Calculations on wurtzite GaP (P63mc) (-0.75% biaxial strain in the (0001) plane) with PBEsol yield a volume of 19.9 A^3/atom. As measured, unstrained GaP (F-43m) has a volume of 20.24 Å³/atom (diffraction).

Calculations on Al3InO8Zn2 (Cm, monoclinic) with HSE06@PBE yield a computed direct band gap of 3.324 eV.

Calculations on ScRuGa2 (Fm-3m) with revPBE yield a volume of 16.1 A^3/atom.

Calculations on AuPt (P-6m2, hexagonal) with EAM (force field) yield a volume of 16.1 A^3/atom.

Calculations on β-trisilicon tetranitride (-2% strain applied along the [1-100] axis) with CHGNet 0.3.0 (machine-learned potential) yield a volume of 10.6 A^3/atom. In the lab, unstrained Si3N4 (P63/m) shows a volume of 10.39 Å³/atom (150 K, diffraction).

Calculations on FH3HgMg (Amm2, orthorhombic) (8 GPa) with PW91 yield a volume of 10.6 A^3/atom.

With RPBE, we obtain for CoMoRuTi3 (P4mm, tetragonal) ((001) in-plane biaxial strain of +1%, no out-of-plane cell relaxation) a computed band gap of 0.00 eV.

With MACE-MPA-0 (machine-learned potential), we obtain for Hf2TiMoSi2 (P21/m) a ΔEf of -0.72 eV atom⁻¹.

Calculations on AlAsBN (R3m, rhombohedral) (ε_biax = -0.75% in the (10-10) plane) with PET-OMat-S (machine-learned potential) (remark: without LO-TO splitting) yield a highest Γ-point phonon frequency of 837 cm^-1.

Calculations on TaMn6Al3As3 (P-6m2) (-1.2% biaxial strain in the (0001) plane) with MACE-MPA-0 (machine-learned potential) yield an E_strain of 2.312 meV per atom and an avg. in-plane stress (+ = tension) of -2.256 GPa.

Calculations on BMgMn (P6222, hexagonal) with PBE yield a volume of 12.0 A^3/atom.

With LDA, we obtain for hafnium(IV) oxide (HfO2) (P-3m1, trigonal) (sheared by +5.4% between the [11-20] and [0001] axes) an E_strain of 0.224 meV per atom and a stress in shear of 0.100 GPa.

Calculations on ilmenite-type MgSnO3 (R-3) with RPBE yield a computed direct band gap of 3.051 eV.

Calculations on Ga6NP5 (C222, orthorhombic) (ε_biax = -1.2% in the (001) plane) with PBE yield a volume of 18.8 A^3/atom.

Calculations on zirconium disulphide (ZrS2) (P-3m1, trigonal) with PBEsol yield a computed band gap of 0.58 eV. In the lab, ZrS2 (P-3m1) shows a band gap of 1.68 eV (1T octahedral layered).

Calculations on BiGa3Ge2S8 (C222, orthorhombic) with PBE yield a theoretical density of 4.677 g/cm3, a mean nearest-neighbour distance of 2.482 Å, an a-axis length of 7.553 Å, a unit-cell parameter b of 10.16 Å, a lattice constant c of 7.586 Å and an avg. NN distance at the Ga site (6 neighbors) of 2.554 Å.